DFT results

formula & symmetry & method & remark & result & observed \\
\hline
U$_{2}$Ta$_{6}$O$_{19}$ & Cmcm & r2SCAN+U & - & electrons per atom (filled shells, O 2p) 4.8; band centre from the valence band top (filled shells, O 2p) -4.47 eV & - \\
VO(H$_{2}$PO$_{4}$)$_{2}$ & P4/ncc & r2SCAN+U & - & mean spins with what they induce (V) 1 μB & - \\
HfCd$_{2}$In & P4/mmm & DFT-r2SCAN & - & field gradient Vzz (Hf) 1.93 ×10²¹ V/m²; field gradient's asymmetry (Hf) 0.00; quadrupole coupling size (Hf) 157 MHz; highest NQR line (Hf) 33.7 MHz; field gradient Vzz (Cd) 9.83 ×10²¹ V/m²; field gradient's asymmetry (Cd) 0.11 & - \\
Heusler Ni$_{2}$ZrIn & - & DFT-r2SCAN & - & shear modulus 58.8 GPa; Young's modulus 157 GPa; Poisson ratio 0.33; density 8.72 g/cm³; hydrostatic bulk modulus 154 GPa; universal anisotropy index 0.40 & - \\
Dy4O4Se3 & Amm2 & DFT-HSE06 & 4f levels left out & theoretical least direct gap 2.00 eV & Dy4O4Se3 (Cmcm): band gap 1.32 eV (powder, diffuse reflectance) \\
Bi2ZnF8 & C2/m & DFT-HSE06 & - & theoretical band gap 6.1 eV & - \\
Sc$_{6}$Co$_{5}$Pt & Cmmm & r2SCAN with spin–orbit coupling & - & orbital moments (spins along b, Pt) 0.040 μB; orbital moments (spins along a, Pt) 0.038 μB & - \\
LaMg$_{5}$Pd$_{2}$ & Immm & DFT-r2SCAN & - & permittivity at 633 nm (ε1) -14; permittivity at 633 nm (ε2) 11 & - \\